cubic zirconium(IV) carbide by PBE → second-order elastic constant C44 156.8 GPa, Poisson's ratio (Voigt–Reuss–Hill average) 0.209, aggregate compressional wave velocity VP 8.266 km/s, S-wave velocity of the polycrystalline material 5.015 km/s, θD from the mean sound velocity 702.0 K [experimental value: C44 160 GPa (roughly, at room temperature, from phonon dispersion curves), Poisson's ratio 0.2 (face-centred cubic), longitudinal speed of sound 8.24 km/s (298 K), Debye temperature 649 K (calorimetric, per gram-atom basis, average or preferred value, low-temperature heat capacity)]
Sc2O2Te (I4/mmm, #139) by MACE-MPA-0 (machine-learned potential) → second-order elastic constant C44 15.66 GPa, Poisson's ratio (Voigt–Reuss–Hill average) 0.301, aggregate compressional wave velocity VP 5.141 km/s, S-wave velocity of the polycrystalline material 2.745 km/s, θD from the mean sound velocity 359.8 K
Ta3MoSe6 (R3, #146) by PET-OMAD-S (machine-learned potential) → second-order elastic constant C44 111.3 GPa, Poisson's ratio (Voigt–Reuss–Hill average) 0.285, aggregate compressional wave velocity VP 4.665 km/s, S-wave velocity of the polycrystalline material 2.560 km/s, θD from the mean sound velocity 315.7 K
Ti7Ag3Al4 (P4mm) by MACE-MPA-0 (machine-learned potential) → second-order elastic constant C44 91.65 GPa
ThBiTe (P4/nmm, #129) by PET-OMat-S (machine-learned potential) → second-order elastic constant C44 24.82 GPa, Poisson's ratio (Voigt–Reuss–Hill average) 0.316, aggregate compressional wave velocity VP 3.196 km/s, S-wave velocity of the polycrystalline material 1.658 km/s, θD from the mean sound velocity 174.9 K
Co4NiSi10 (I4/m, #87) by PET-OMat-S (machine-learned potential) → second-order elastic constant C44 76.62 GPa
Sc3GaAl2N6 (P3m1) by PET-OMat-S (machine-learned potential) → second-order elastic constant C44 63.37 GPa
TiNbO4 (R-3m, #166) by MACE-MPA-0 (machine-learned potential) → second-order elastic constant C44 138.5 GPa, Poisson's ratio (Voigt–Reuss–Hill average) 0.380, aggregate compressional wave velocity VP 7.551 km/s, S-wave velocity of the polycrystalline material 3.318 km/s, θD from the mean sound velocity 514.4 K
copper(I) gallium oxide (P4mm, #99) by LDA → second-order elastic constant C44 -9.98 GPa
SnGeSi3 (R3m, #160) by MACE-MPA-0 (machine-learned potential) → second-order elastic constant C44 30.03 GPa, Poisson's ratio (Voigt–Reuss–Hill average) 0.300, Vickers hardness predicted by an empirical model 5.051 GPa, aggregate compressional wave velocity VP 5.518 km/s, S-wave velocity of the polycrystalline material 2.947 km/s, θD from the mean sound velocity 340.9 K
PbCdF4 (P4/mmm, #123) by SevenNet-l3i5 (machine-learned potential) → second-order elastic constant C44 10.99 GPa, Poisson's ratio (Voigt–Reuss–Hill average) 0.374, aggregate compressional wave velocity VP 3.873 km/s, S-wave velocity of the polycrystalline material 1.736 km/s, θD from the mean sound velocity 232.2 K
W2GeSi3 (I41md, #109) by MACE-MPA-0 (machine-learned potential) → second-order elastic constant C44 164.9 GPa, Poisson's ratio (Voigt–Reuss–Hill average) 0.228, aggregate compressional wave velocity VP 6.985 km/s, S-wave velocity of the polycrystalline material 4.146 km/s, θD from the mean sound velocity 568.3 K
AgCuSn (I4/mmm, #139) by PET-OMat-S (machine-learned potential) → second-order elastic constant C44 21.44 GPa, Poisson's ratio (Voigt–Reuss–Hill average) 0.372, aggregate compressional wave velocity VP 3.607 km/s, S-wave velocity of the polycrystalline material 1.631 km/s, θD from the mean sound velocity 207.0 K
mercury thioindate (P-42m, #111) by PET-OMAD-S+D3(BJ) (machine-learned potential) → second-order elastic constant C44 24.48 GPa, Poisson's ratio (Voigt–Reuss–Hill average) 0.297, aggregate compressional wave velocity VP 3.350 km/s, S-wave velocity of the polycrystalline material 1.799 km/s, θD from the mean sound velocity 207.2 K
3C-SiC (F-43m) by PBEsol → second-order elastic constant C44 243.6 GPa, Poisson's ratio (Voigt–Reuss–Hill average) 0.171, Vickers hardness predicted by an empirical model 28.26 GPa, aggregate compressional wave velocity VP 12.10 km/s, S-wave velocity of the polycrystalline material 7.623 km/s, θD from the mean sound velocity 1147 K [experimental value: C44 256 GPa (zinc blende (3C, beta), quoted earlier experiment), Poisson's ratio 0.192 (β, ZnS type), Knoop hardness 2540 kgf/mm², or 24.91 GPa (beta, CVD, 500 g load), longitudinal speed of sound 11.2 km/s (cubic), Debye temperature 1200 K (3C); SiC (phase not stated): transverse speed of sound 7700 m/s (ceramic, hot-pressed)]
TaSiC2 (P63mc, #186) by MACE-MPA-0 (machine-learned potential) → second-order elastic constant C44 38.27 GPa
cubic cesium cadmium trichloride (Pm-3m, #221) by MS2 → second-order elastic constant C44 14.08 GPa, Poisson's ratio (Voigt–Reuss–Hill average) 0.296, aggregate compressional wave velocity VP 3.737 km/s, S-wave velocity of the polycrystalline material 2.012 km/s, θD from the mean sound velocity 217.2 K
BeZn4Te5 (I-4m2, #119) by PET-OMAD-S (machine-learned potential) → second-order elastic constant C44 33.33 GPa, Poisson's ratio (Voigt–Reuss–Hill average) 0.286, aggregate compressional wave velocity VP 3.856 km/s, S-wave velocity of the polycrystalline material 2.110 km/s, θD from the mean sound velocity 234.1 K
LaPd2Si3 (P6/mmm) by PET-OMat-S (machine-learned potential) → second-order elastic constant C44 32.39 GPa, Poisson's ratio (Voigt–Reuss–Hill average) 0.350, aggregate compressional wave velocity VP 4.765 km/s, S-wave velocity of the polycrystalline material 2.288 km/s, θD from the mean sound velocity 294.7 K
CoPtNiSi6 (P3m1, #156) by MACE-MPA-0 (machine-learned potential) → second-order elastic constant C44 35.72 GPa, Poisson's ratio (Voigt–Reuss–Hill average) 0.390, aggregate compressional wave velocity VP 5.850 km/s, S-wave velocity of the polycrystalline material 2.486 km/s, θD from the mean sound velocity 345.2 K
Sr2InSbO6 (P4/mmm, #123), at the lattice parameters of Ba2InSbO6 by PBEsol → second-order elastic constant C44 11.20 GPa, Poisson's ratio (Voigt–Reuss–Hill average) 0.349
magnesium metagermanate (R-3, #148), at the lattice parameters of MgTiO3 by rigid-ion Morse (force field) → second-order elastic constant C44 42.66 GPa, Poisson's ratio (Voigt–Reuss–Hill average) 0.279, aggregate compressional wave velocity VP 7.042 km/s, S-wave velocity of the polycrystalline material 3.901 km/s, θD from the mean sound velocity 589.6 K [experimental value: unstrained MgGeO3 (ilmenite structure, R-3): longitudinal speed of sound 7.97 km/s (polycrystal), transverse speed of sound 4.21 km/s (polycrystal)]
GaB12C2 (R-3m, #166) by PET-OMAD-S (machine-learned potential) → second-order elastic constant C44 147.6 GPa, Poisson's ratio (Voigt–Reuss–Hill average) 0.146, aggregate compressional wave velocity VP 11.74 km/s, S-wave velocity of the polycrystalline material 7.560 km/s, θD from the mean sound velocity 1247 K
W3ZrN4 (P3m1, #156) by PET-OMat-S (machine-learned potential) → second-order elastic constant C44 33.56 GPa
Pb2CaI6 (P3m1, #156) by SevenNet-l3i5+D3(BJ) (machine-learned potential) → second-order elastic constant C44 4.47 GPa, Poisson's ratio (Voigt–Reuss–Hill average) 0.305
Ga2AlBi3 (P-3m1, #164) by PET-OMAD-S (machine-learned potential) → second-order elastic constant C44 8.91 GPa
Mg4S3Te (P3m1, #156) by MACE-MPA-0 (machine-learned potential) → second-order elastic constant C44 12.50 GPa, Poisson's ratio (Voigt–Reuss–Hill average) 0.353, aggregate compressional wave velocity VP 5.113 km/s, S-wave velocity of the polycrystalline material 2.438 km/s, θD from the mean sound velocity 275.9 K
BaAu2Se4 (I41/a, #88) by MACE-MPA-0 (machine-learned potential) (remark: doubtful: it relaxed to a cell whose proportions differ from the given one's by over 8%) → second-order elastic constant C44 7.69 GPa, Poisson's ratio (Voigt–Reuss–Hill average) 0.408, aggregate compressional wave velocity VP 2.615 km/s, S-wave velocity of the polycrystalline material 1.031 km/s, θD from the mean sound velocity 112.6 K
barium iron tantalate (P4/mmm, #123) by PET-OMat-S (machine-learned potential) (remark: not the ground state) → second-order elastic constant C44 96.51 GPa, Poisson's ratio (Voigt–Reuss–Hill average) 0.235, aggregate compressional wave velocity VP 6.035 km/s, S-wave velocity of the polycrystalline material 3.551 km/s, θD from the mean sound velocity 487.5 K
In3P2Sb (P3m1) by r2SCAN → second-order elastic constant C44 24.76 GPa, Poisson's ratio (Voigt–Reuss–Hill average) 0.284, Vickers hardness predicted by an empirical model 4.293 GPa, aggregate compressional wave velocity VP 4.302 km/s, S-wave velocity of the polycrystalline material 2.363 km/s, θD from the mean sound velocity 256.1 K
In4GaBi5 (I-4m2, #119) by PBE → second-order elastic constant C44 17.25 GPa, Poisson's ratio (Voigt–Reuss–Hill average) 0.315, aggregate compressional wave velocity VP 2.692 km/s, S-wave velocity of the polycrystalline material 1.400 km/s, θD from the mean sound velocity 137.7 K
PdZn3 (P-6m2, #187), at the lattice parameters of PdAg3 by LDA → second-order elastic constant C44 24.75 GPa, Poisson's ratio (Voigt–Reuss–Hill average) 0.252, aggregate compressional wave velocity VP 3.237 km/s, S-wave velocity of the polycrystalline material 1.864 km/s, θD from the mean sound velocity 246.8 K